First-principles data

[LDA] Sr2PbTiO6 (P4mm): theoretical VBM–CBM gap = 0.73 eV
[revTPSS] Ge2Bi2S5, sheet: harmonic average of the effective mass of holes over crystal directions = 2.872 mₑ
[BEEF-vdW] gadolinium oxide (Gd2O3) (P63/mmc): mean atomic volume = 16.6 Å^3/atom; vs expt.: Gd2O3 (Ia-3): volume 15.80 Å³/atom (293 K, diffraction)
[r²SCAN] RuNi5 intermetallic (Amm2), (010)-plane biaxial strain: +2.4%: near-Fermi-level density of states (DOS, window half-width ≈ 0.2 eV) = 1.203 states/eV per atom, electron spin polarization in an energy window around EF = -58.39 %, largest local magnetic moment (spin contribution) = 0.971 Bohr magnetons
[r²SCAN] GdYP2 (R-3m), -2.4% biaxial strain in the (0001) plane: near-Fermi-level density of states (DOS, window half-width ≈ 0.2 eV) = 0.090 states/eV per atom, electron spin polarization in an energy window around EF = 21.75 %, largest local magnetic moment (spin contribution) = 6.791 Bohr magnetons
[r²SCAN] scandium cobalt carbide (ScCo2C) (P6222): formation enthalpy = -0.29 eV atom⁻¹
[r²SCAN] GaB2P3 (Imm2): mean atomic volume = 14.1 Å^3/atom
[PBEsol] H-type La2Si2O7 (P-1), -0.8% uniaxial strain along [010]: ΔE vs. the undeformed cell = 0.390 meV per atom, σ (uniaxial, tension positive) = -1.218 GPa